CaSrF2 in R-3m by PET-MAD-S 1.6 (machine-learned potential) -> formation energy from the elements -3.1 eV atom⁻¹
K2CdSiTe4 in I-42m, shear strain of +1.2% between the [110] and [001] directions by r²SCAN+D4 -> one-third of the trace of the high-frequency dielectric tensor 6.025, direction-averaged n(0) 2.455
Ag2PtF6 in R-3, +0.75% shear strain between [1-100] and [0001] by r2SCAN (remark: without LO-TO splitting) -> maximum zone-center phonon frequency (no LO-TO splitting) 573 cm^-1
BaCdCO3F2 in P63/m by TASK -> electron effective mass 0.58 m0
HfRuI4Br2 in C2/m by HSE06+D3 -> mass density 5.546 g/cm^3, avg. NN distance rNN 2.633 Å, unit-cell edge length a 6.980 Å, b-axis lattice constant 12.92 Å, c 6.304 Å, interaxial angle β in the conventional cell 93.69 deg
HfTiAu2 in P4mm, at 5 GPa by PET-OMat-S (machine-learned potential) -> volume 18 Å³ per atom
rubidium hydroselenide (RbHSe) in P-1 by r2SCAN -> ε(0) 6
ZnRuGa in Pmmm by PBEsol -> volume 16 Å³ per atom
CuAsS in P-3m1 by MACE-MPA-0 (machine-learned potential) -> volume 20 Å³ per atom; vs expt.: CuAsS (Pnma): volume 19.35 Å³/atom (298 K, diffraction)
Mg5S3SeTe in R3m by MACE-MPA-0 (machine-learned potential) -> bulk modulus B 49 GPa
BaCa2I6 in P-31m by r2SCAN -> one-third of the trace of the high-frequency dielectric tensor 3.354, direction-averaged n(0) 1.831, birefringence n∥ − n⊥ relative to the optic axis -0.017
Be2PdO4 in Cmmm by r²SCAN+D3(BJ) -> lowest Γ-point phonon frequency excluding acoustic modes (imaginary reported as negative) -400.5 cm^-1, one-third of the trace of the high-frequency dielectric tensor 5.473, direction-averaged n(0) 2.339
InAl3P2As2 in P3m1 by PET-MAD-S 1.6 (machine-learned potential) (remark: without LO-TO splitting) -> maximum zone-center phonon frequency (no LO-TO splitting) 437 cm^-1
SrBeSbH in P3m1, -1.5% uniaxial strain along [0001] by SOGGA11 -> lowest Γ-point phonon frequency excluding acoustic modes (imaginary reported as negative) 115.2 cm^-1
Nb5Cu in Cmmm by SG4 -> volume 17 Å³ per atom
hcp Au in P63/mmc, +0.5% uniaxial strain along [11-20] by r²SCAN+D3(BJ) (remark: doubtful: the k-mesh, or the interpolation on it, may be too coarse) -> energy relative to the unstrained structure 0.220 meV atom⁻¹, uniaxial stress (tension positive) 0.760 GPa